Within r2SCAN meta-GGA, the N_Ge defect (site 13 of 14) in ordered Sn0.0625Ge0.875Si0.0625 (space group P3m1, #156) (1.79% N doping) is found to have a lattice constant a of 4.016 Å, a unit-cell parameter c of 26.31 Å, an average bond length at the dopant site (4 nearest neighbors) of 2.135 Å and a lattice volume change on a per-atom basis of -1.742 %.
Within r2SCAN meta-GGA, PtLaAs (space group P63/mmc, #194) is found to have a lattice constant a of 4.369 Å and a unit-cell parameter c of 8.195 Å.
NaGeSbO5 (space group C2/c, #15) was studied in r2SCAN meta-GGA, where its lattice constant a equals 6.743 Å, its lattice parameter b equals 8.904 Å and its unit-cell parameter c equals 7.248 Å. In experiments on it, a = 6.712, b = 8.881, c = 7.211 Å (on the paper's own axes).
Within r2SCAN meta-GGA, Ti5Al2CN2 (space group R-3m) is found to have a lattice constant a of 3.017 Å and a unit-cell parameter c of 48.16 Å.
Within r2SCAN meta-GGA, zircon-type yttrium vanadate is found to have a lattice constant a of 7.129 Å and a unit-cell parameter c of 6.284 Å. In the lab, YVO4 (I41/amd) shows a = 7.12, c = 6.29 Å (zircon).
Within r2SCAN meta-GGA, La8AsSe4S3 (space group R-3m, #166) is found to have a lattice constant a of 8.512 Å and a unit-cell parameter c of 21.07 Å.
B substituting for Be in BeH2O2 (space group P212121) (1 in 8) was studied in r2SCAN meta-GGA (remark: doubtful), where its lattice constant a equals 4.613 Å.
The Ca_La defect (18-fold site) in Pd3CoLa2Ge4 (space group P4mm, #99) (1-in-8 replacement) was studied in r2SCAN meta-GGA, where its lattice constant a equals 4.326 Å, its unit-cell parameter c equals 9.928 Å, its average bond length at the dopant site (18 nearest neighbors) equals 3.290 Å and its lattice volume change on a per-atom basis equals -0.550 %.
Within DFT (PBEsol), a (110) surface slab of BiCuCa (~9 Å thick) is found to have a lattice constant a of 4.651 Å, a lattice parameter b of 6.578 Å, a mean nearest-neighbour distance of 2.766 Å and a thickness t measured between outermost atomic centres of 7.159 Å.
Within r2SCAN meta-GGA, the P_Sb defect (site 4 of 6) in Al2Ga2AsSb3 (space group Cm, #8) (1-in-18 replacement) is found to have a lattice constant a of 7.367 Å, a lattice parameter b of 4.255 Å, a unit-cell parameter c of 27.88 Å, an average bond length at the dopant site (4 nearest neighbors) of 2.415 Å and a lattice volume change on a per-atom basis of -1.589 %.
Within r2SCAN meta-GGA, the Zn_Pt defect (site 3 of 5) in BiPt12Mg3 (space group P4/mmm, #123) (1-in-24 replacement) is found to have a lattice constant a of 3.980 Å, a unit-cell parameter c of 15.88 Å, an average bond length at the dopant site (12 nearest neighbors) of 2.756 Å and a lattice volume change on a per-atom basis of -0.228 %.
Within r2SCAN meta-GGA, GaAgSc (space group P-62m, #189) is found to have a lattice constant a of 7.455 Å, a unit-cell parameter c of 3.424 Å, a mass per unit volume of 6.727 g/cm^3, a mean nearest-neighbour distance of 2.760 Å and a minimum distance between any two atoms of 2.700 Å.